Measurements on InS (Pnnm) find a band gap of 1.9 eV (single crystal, 300 K, optical measurements). HSE06 predicts that indium(II) sulfide (R-3m) has a calculated energy band gap of 1.64 eV.
HSE06 gives Ca2GaLi3 (Cm) a calculated energy band gap of 0.00 eV.
MS-B86bl gives CoMn (Pm-3m) a calculated energy band gap of 0.00 eV.
HSEsol gives B2CTe (I-42d) a calculated energy band gap of 0.87 eV.
When unstrained PbCl2 (orthorhombic, Pnma) is measured, the band gap is 4.88 eV (298 K). HSE06 predicts that plumbous chloride (P21/m) (+0.5% biaxial strain in the (100) plane) has a calculated energy band gap of 4.36 eV.
HSE06 predicts that AsCo2S2Sb (P21) (+2% uniaxial strain along [001]) has a calculated energy band gap of 1.47 eV.
PBEsol gives CN3TaTi3 (P-6m2) a calculated energy band gap of 0.00 eV.
DSH gives FrAu2CuSe2 (C2/m) (+1% uniaxial strain along [010]) a calculated energy band gap of 3.03 eV.
r2SCAN gives tripotassium phosphide (P63/mmc) a calculated energy band gap of 0.61 eV.
Experimentally, GeO2 (rutile, P42/mnm) has a band gap of 4.68 eV (10 K, optical absorption). HSE06 predicts that alpha-PbO2-type germanium(IV) oxide (Pbcn) has a calculated energy band gap of 4.06 eV.
HSE06 predicts that MoSi (P213) has a calculated energy band gap of 0.00 eV.
HSE06 gives MoV3 (Immm) a calculated energy band gap of 0.00 eV.